First-principles data

Sr₄Te₃ (space group R-3m), +2% uniaxial deformation along [11-20]
functional: r²SCAN+rVV10+SOC
strain-induced change in total energy: 1.850 meV/atom
stress along the uniaxial loading direction (positive for tension): 0.737 GPa

NbS₂F₂ (space group P-1)
functional: r²SCAN+D3(BJ)
E_form: -2.09 eV/atom

CsRbPtH₂ (space group R3m)
functional: MACE-MPA-0+D3(BJ) (machine-learned potential)
E_form: -0.28 eV/atom

ceria (ceric oxide), [001]–[110] shear strain: +1.5%
functional: DFT (PBEsol)
static dielectric constant ε0: 28.2
measured: unstrained CeO2 (cubic, Fm-3m): static permittivity 26

Ca₆InGaO₂ (space group Fm-3m), pressure: 1 GPa
functional: r2SCAN meta-GGA
density of electronic states g(E) within roughly 0.2 eV on either side of the Fermi level: 0.670 states/eV per atom

TiRhAs (space group F-43m), +2% uniaxial deformation along [111]
functional: B1WC
calculated lowest direct bandgap: 2.505 eV

Ta2Si (space group I4/mcm), +2.4% uniaxial strain along [100]
functional: OFR2
density of electronic states g(E) within roughly 0.2 eV on either side of the Fermi level: 0.540 states/eV per atom
strain-induced change in total energy: 6.483 meV/atom
stress along the uniaxial loading direction (positive for tension): 5.649 GPa

KAgO₂ (space group C2/m)
functional: MS-PBEl
mean atomic volume: 17.6 A^3/atom

K₂ThPbSeS₃ (space group Pm)
functional: PET-OMat-S (machine-learned potential)
GH: 20.02 GPa
Hill Young's modulus EH: 50.17 GPa
VRH Poisson's ratio: 0.253
aggregate compressional wave velocity VP: 3.554 km s⁻¹
transverse wave speed cT in a polycrystalline solid: 2.044 km s⁻¹
Debye temperature derived from elastic moduli: 217.5 K

HfSnO4 (space group Cmmm), -1.5% biaxial strain in the (100) plane
functional: r2SCAN meta-GGA
out-of-plane strain normal to (100): 0.657 %

Cd₃HgSn₄Se₄ (space group P3m1)
functional: r2SCAN meta-GGA
GH: 8.80 GPa
Hill Young's modulus EH: 21.32 GPa
c11: 24.37 GPa
c12: 4.08 GPa
c13: 7.02 GPa
c33: 26.68 GPa

WCu₅ (space group P-62m)
functional: DFT (PBEsol)
lowest zone-center optical phonon frequency (negative if imaginary): 103.7 cm^-1
phonon contribution to the basal-plane electrical resistivity at 300 K: 21.98 μΩ-cm
c-axis resistivity due to electron-phonon scattering at 300 K: 29.18 μΩ-cm
λe-ph: 0.178
electron MFP at 300 K: 9.145 nm

TaVMoCu (space group F-43m)
functional: DFT-LDA
calculated energy band gap: 0.00 eV

Mg3CdSe4 (space group P-4m2)
functional: PET-OMAD-S (machine-learned potential)
remark: without LO-TO splitting
highest Γ-point phonon frequency: 311 cm^-1

MgZn2CdS2Se2 (space group Pm)
functional: SCAN+rVV10
E_form: -0.98 eV/atom

Ag₂Cu₂TiTe₄ (space group I-42m), ε_biax = -1.5% in the (001) plane
functional: DFT (PBEsol)
strain-induced change in total energy: 2.408 meV/atom
average in-plane stress (tensile positive): -1.021 GPa

VSe₂ (vanadium(IV) selenide) (space group R3m), pressure: 4 GPa
functional: PBEsol+SOC
density of electronic states g(E) within roughly 0.2 eV on either side of the Fermi level: 0.578 states/eV per atom
largest single-site spin moment (m_max): 0.710 μ_B
maximum on-site orbital magnetic moment (absolute value): 0.003 μ_B

SnSi₅C₆ (space group P1)
functional: DFT-LDA
alloy formation enthalpy from the Imm2 parent compounds SiC and SnC: 56.77 meV/atom

Rb2PdF5 (space group P4/mmm)
functional: HSE06 hybrid DFT
calculated energy band gap: 0.00 eV

K₂YO₆Br (space group Fm-3m)
functional: r²SCAN+D3(BJ)-ATM
E_form: -1.45 eV/atom

Ga₂AlBSb₄ (space group P3m1)
functional: BLYP
density of electronic states g(E) within roughly 0.2 eV on either side of the Fermi level: 0.056 states/eV per atom

Mg₃AlGaS₆ (space group R3m)
functional: HSE06 hybrid DFT
calculated lowest direct bandgap: 1.290 eV

black elemental phosphorus (space group Cmce), [100]–[001] shear strain: +3%
functional: r²SCAN+D3(BJ)
remark: without LO-TO splitting
highest Γ-point phonon frequency: 483 cm^-1
measured: unstrained P (orthorhombic A17 black phosphorus, Cmce): highest zone-centre phonon 467 cm⁻¹ (Raman)

Hg₄SSe₂Te (space group I-42m)
functional: Stillinger-Weber (force field)
mean atomic volume: 28.6 A^3/atom